Task: estimate the r2SCAN result for MgSc2O4 (space group Cmce).
Answer: calculated bandgap 4.0 eV

Q: What does TM give for CoPt₃Ni₁₂ (space group P4/mmm, #123)?
A: The calculated bandgap is 0.0 eV.

Q: What does HSE06+D3 give for C₁₀H₆Cl₂N₂S₂ (space group P1̄, #2) (pressurized to 4 GPa)?
A: The calculated bandgap is 3.0 eV.

Q: What does PBEsol0 give for C₂₀H₁₂F₂N₄O₄ (space group Cc, #9) (remark: doubtful: the cells may differ in a second way, such as a distortion that only some of them made, so their differences needn't come from the stated change)?
A: The calculated bandgap is 3.0 eV.

Q: What does evGW0@r²SCAN give for LaAlSe2 (space group Cm)?
A: The calculated bandgap is 1.2 eV.

In the lab, C30H12O4 (P-1) shows an optical gap of 2.2 eV (film, UV-vis absorption onset).
Q: What does Hartree-Fock give for C₃₀H₁₂O₄ (space group P1̄, #2) (pressurized to 4 GPa)?
A: The calculated bandgap is 6.1 eV.

Measurements on CsSn2Br5 (I4/mcm) find an optical gap of 3.3 eV (powder, diffuse reflectance).
Task: estimate the HSE06 result for CsSn₂Br₅ (space group I4/mcm, #140).
Answer: calculated bandgap 3.2 eV

Task: estimate the HSE06 result for Sr₃Cu₂O₅ (space group Immm, #71).
Answer: calculated bandgap 0.0 eV

Q: What does DD-r²SCANH give for Zr₃TiO₈ (space group P4̄3m, #215) ((001)-plane biaxial strain: -1.2%)?
A: The calculated bandgap is 5.6 eV.

Measurements on unstrained ZnSiAs2 (I-42d) find a band gap of 1.7 eV.
Q: What does evGW0@r²SCAN give for chalcopyrite zinc silicon arsenide ((110)-plane biaxial strain: -1.2%)?
A: The calculated bandgap is 1.6 eV.

Q: What does PBEsol+DMFT give for Co₂AlSi₂ (space group P3̄m1, #164) (strained +3.38% in shear between [11̄00] and [112̄0])?
A: The calculated bandgap is 0.0 eV.

Task: estimate the MS1 result for HgZnSe₂ (space group Cm, #8) (Cm atomic arrangement with 54% mixed pairs).
Answer: calculated bandgap 0.2 eV

Q: What does HSE06 give for C₁₀H₁₄O₄Pt (space group P1̄, #2) (pressurized to 3 GPa)?
A: The calculated bandgap is 3.2 eV.

Q: What does MS2 give for HfVO₄ (space group C2/m, #12) ((001)-plane biaxial strain: +2.4%)?
A: The calculated bandgap is 1.4 eV.

Task: estimate the HSE06+D3 result for ZrSe2O6 (space group P-3m1) (-3% biaxial strain in the (0001) plane) (remark: doubtful: it relaxed to a cell whose proportions differ from the given one's by over 8%).
Answer: calculated bandgap 5.6 eV

Task: estimate the PBEsol+DMFT result for Ta6Mo (space group I4/mmm) (at 3 GPa).
Answer: calculated bandgap 0.0 eV

Task: estimate the HSE12 result for InAlAsSb (space group P4/mmm, #123) (at the lattice parameters of InGaAsSb).
Answer: calculated bandgap 0.0 eV

Task: estimate the HSE06+D3 result for C26H34N4 (space group P-1) (at 3 GPa).
Answer: calculated bandgap 2.2 eV

Q: What does r²SCAN+D3(BJ) give for Sc₆S₂Se₂Te₅ (space group C2/m, #12)?
A: The calculated bandgap is 0.8 eV.

Task: estimate the HSE06@PBE result for W₄SeTe₇ (space group Pm, #6).
Answer: calculated bandgap 1.2 eV

Task: estimate the r2SCAN result for Zr₂WRu₃Si₃ (space group Amm2, #38) ((001)-plane biaxial strain: -3%).
Answer: calculated bandgap 0.0 eV

Task: estimate the MN12-SX result for Pt₂HfGe₂ (space group I4/mmm, #139).
Answer: calculated bandgap 0.0 eV

Task: estimate the CAM-B3LYP result for CuNb₁₃O₃₃ (space group C2/m, #12) ((100)-plane biaxial strain: +1.5%) (remark: doubtful: the k-mesh, or the interpolation on it, may be too coarse).
Answer: calculated bandgap 6.0 eV

Q: What does M06-HF give for PbCdF4 (space group P4/mmm) (at 20 GPa)?
A: The calculated bandgap is 11.8 eV.

Q: What does LDA give for Ge₂H₄O₂SSe (space group Pc, #7)?
A: The calculated bandgap is 1.9 eV.

Q: What does HSEsol give for SrCuTeF (space group P4/nmm)?
A: The calculated bandgap is 2.4 eV.

Q: What does LDA give for Pb₇SSe₅Te (space group R3m, #160)?
A: The calculated bandgap is 0.3 eV.

Q: What does r2SCAN give for Na₃TaS₄ (sodium tetrathiotantalate) (space group I4̄2m, #121)?
A: The calculated bandgap is 3.1 eV.

Q: What does TPSS give for Ag4HF3 (space group Pm-3m)?
A: The calculated bandgap is 0.9 eV.

Task: estimate the HSE06 result for PtB (platinum monoboride) (space group R3̄m, #166).
Answer: calculated bandgap 0.0 eV

Task: estimate the r2SCAN result for RbMgInTe₂ (space group Cmme, #67) (at the lattice parameters of RbMgAuTe₂).
Answer: calculated bandgap 0.0 eV

Task: estimate the PBEsol+DMFT result for Hf₆VCrMn₈ (space group I4/mmm, #139).
Answer: calculated bandgap 0.0 eV